Computed values

CaAuAg3 [I4mm] by PBEsol -> volume per atom 20.8 Å³/atom
C14H12F12I2N2 [P-1], at 6 GPa by HSE06+D3(BJ) -> volume per atom 9.3 Å³/atom [lab value: C14H12F12I2N2 (P-1) at ambient pressure: volume = 12.08 Å³/atom (90 K, diffraction)]